First-principles data

* rhombohedral calcium lanthanum telluride CaLa2Te4 (space group R-3m, #166): G₀W₀@r2SCAN (with r2SCAN's spin-orbit coupling added) theoretical direct QP gap (G₀W₀+SOC) 2.74 eV, theoretical E_g,dir − E_g (G0W0+SOC) 0.46 eV
* orthorhombic CuBS2 (space group Pmc21, #26): r2SCAN+rVV10 calculated density 4.11 g cm⁻³, cohesion energy 4.57 eV atom⁻¹
* monoclinic TiNb2Co2NiSi3 (space group P21/c, #14): DFT (r2SCAN) formation energy -0.75 eV atom⁻¹
* trigonal SiOS3 (space group P31, #144): r2SCAN+rVV10 atomic volume 23.6 Å³/atom
* AlSb (space group F-43m): a search for surface states (r2SCAN+rVV10) theoretical energy range of the band gap covered by surface states 0.55 eV, theoretical extent of occupied surface states into the band gap 0.00 eV, theoretical band gap narrowing due to unoccupied surface states 0.55 eV
* trigonal intermetallic MgPt2 (space group P-3m1, #164): r2SCAN+rVV10 magnetic moment 0.00 Bohr magnetons per atom
* geikielite (MgTiO3): DFT (r2SCAN) bulk modulus B_0 179 GPa; vs observed: bulk modulus 161 GPa (single crystal, high-pressure single-crystal X-ray diffraction)
* famatinite InGa3As4: HSE06+D3 theoretical E_g^dir 1.25 eV, bandgap calculated with spin–orbit coupling (SOC) 1.13 eV, calculated density 5.56 g cm⁻³, ΔE vs. competing phases 12 meV atom⁻¹; vs observed: In0.25Ga0.75As (alloy, F-43m): band gap 1.18 eV (film, strained on GaAs, optical measurement)
* monoclinic Cu16Mg7PdSi8Se24S8 (001) surface (space group Cm, #8): DFT (r2SCAN) surface energy 0.46 J/m²
* orthorhombic iron gold boride Fe8AuB8 (space group Pmmn, #59): DFT (r2SCAN) formation energy -0.24 eV atom⁻¹
* trigonal indium telluride In3Te2 (space group P-3m1, #164): r2SCAN+rVV10 calculated density 6.52 g cm⁻³, ΔE vs. competing phases 39 meV atom⁻¹, cohesion energy 2.90 eV atom⁻¹, density of states at the Fermi level 0.30 per eV per atom
* tetragonal Li3TlCd6In2Te4Se8 (102) surface (space group P-4, #81): r2SCAN+rVV10 surface energy 0.51 J/m²